Simulation summary

formula, symmetry, case, experiment, theory, remark, result
Al3NPAs, #156, -, -, PET-OMAD-S (machine-learned potential), -, bulk modulus B 91 GPa
HfZr2TiSi4, Pmm2, at 4 GPa, -, GGA-PBE, -, DOS near E_F (about ±0.2 eV) 0.396 states/eV per atom
InMo3, #225, -, -, PET-MAD-S 1.6 (machine-learned potential), -, formation enthalpy 0.34 eV per atom
HfSiO4 (hafnium(IV) silicate), #187, -, HfSiO4 (I41/amd): volume = 10.73 Å³/atom (diffraction), SevenNet-l3i5+D3(BJ) (machine-learned potential), -, V/N 23.2 Å^3/atom
SiGe, #156, -, -, PW91, doubtful: it includes the strain energy of another functional's geometry, formation enthalpy 0.02 eV per atom
rutile tantalum(IV) oxide, #136, at p = 6 GPa, TaO2 (I41/a) at ambient pressure: volume = 11.31 Å³/atom (diffraction), GGA-PBEsol, -, V/N 11.4 Å^3/atom
Pb2CGe, Cm, -, -, SevenNet-l3i5 (machine-learned potential), -, bulk modulus B 45 GPa
HfTe2 (hafnium(IV) telluride), #164, at p = 4 GPa, -, r2SCAN+rVV10, -, V/N 27.7 Å^3/atom
Hf2ZrCr2N5, #139, same cell size and shape as Hf2ZrTi2N5, -, vdW-DF, -, DOS near E_F (about ±0.2 eV) 0.343 states/eV per atom; spin polarisation in the vicinity of the Fermi level 18.46 %; maximum local spin moment 2.776 μB
Au2AgSn, P-6m2, on the lattice of Au2CuSn, -, GGA-PBEsol, -, DOS near E_F (about ±0.2 eV) 0.341 states/eV per atom; mean Fermi speed 10.27 10⁵ m/s
Pd4GeSn, #187, -, -, GGA-PBEsol, -, V/N 15.6 Å^3/atom
ZnGeN2 (zinc germanium dinitride), #187, -, -, rVV10, -, DOS near E_F (about ±0.2 eV) 0.442 states/eV per atom; mean Fermi speed 3.030 10⁵ m/s
TaNbV2O10, P4, +1.12% shear strain between [100] and [001], -, PET-OMAD-S (machine-learned potential), -, energy relative to the unstrained structure 0.173 meV per atom; shear stress τ 0.387 GPa
InScO3, #194, -, -, LDA, -, lattice parameter a 3.404 Å; cell length c 12.40 Å; crystallographic density D_x 5.547 g/cm^3; average nearest-neighbor distance 2.064 Å
SbInSe2Te, #160, -, -, SevenNet-l3i5+D3(BJ) (machine-learned potential), -, minimum optical phonon frequency ω_min at the Γ point (imaginary modes negative) 43.64 cm⁻¹
rock-salt stannous telluride, -, biaxially strained by +3% in the (001) plane, "unstrained SnTe (cubic, Fm-3m): density = 6.45 g/cm³", GGA-PBEsol, -, crystallographic density D_x 6.211 g/cm^3; average nearest-neighbor distance 3.142 Å; distance from tellurium to the closest atom in its first coordination shell 3.142 Å; distance from Te to its farthest first-shell neighbor 3.237 Å; out-of-plane strain normal to (001) -0.052 %
MnGa2PbO6, #148, at p = 3 GPa, -, r²SCAN, -, V/N 11.6 Å^3/atom
LuCrO3, Pnma, -, -, GGA-PBE, not the ground state, minimum optical phonon frequency ω_min at the Γ point (imaginary modes negative) 67.69 cm⁻¹
Lu2YN3, #71, -, -, GGA-PBE, -, crystallographic density D_x 9.559 g/cm^3; average nearest-neighbor distance 2.386 Å; lattice parameter a 3.401 Å; cell length b 4.813 Å; cell length c 10.21 Å; average distance from the Lu site to its 6 nearest neighbors 2.397 Å
Pt3Ta2Se8, #55, biaxially strained by -3% in the (001) plane, -, GGA-PBEsol, -, energy relative to the unstrained structure 9.323 meV per atom; mean in-plane normal stress in the tension-positive convention -2.337 GPa
cobalt(II) aluminate spinel, -, -, -, PBEsol+U, not the ground state, magnetic moment per atom 0.43 μB/atom
SrLaFeTiO6, #216, [111] axis strained uniaxially by -0.75%, -, LAK, -, theoretical band gap 0.00 eV
NaCl-type stannous sulfide, -, -, volume = 24.39 Å³/atom (diffraction), rSCAN, -, V/N 24.4 Å^3/atom
TaMo2Co8Ni, Pmm2, -, -, GGA-PBEsol, doubtful: it includes the strain energy of another functional's geometry, formation enthalpy -0.12 eV per atom